Computed values

## MoW<sub>2</sub>N<sub>3</sub> (space group P-6m2, #187)
PBEsol results
remark: without LO-TO splitting
highest optical phonon frequency at Γ: 503 cm⁻¹

## trigonal Te (space group P3121), at 1.5 GPa
PBE+D3(BJ) results
remark: without LO-TO splitting
highest optical phonon frequency at Γ: 127 cm⁻¹
measured: Te (crystalline tellurium, P3121) at ambient pressure: highest zone-centre phonon = 142 cm⁻¹ (Raman scattering)

## Bi<sub>3</sub>Lu<sub>4</sub>P (space group Pm-3m, #221)
PET-MAD-S 1.6 (machine-learned potential) results
remark: without LO-TO splitting
highest optical phonon frequency at Γ: 169 cm⁻¹

## ScSbSe<sub>2</sub>Te, two-dimensional structure, under an in-plane biaxial strain of +0.5%
LDA results
remark: without LO-TO splitting
highest optical phonon frequency at Γ: 257 cm⁻¹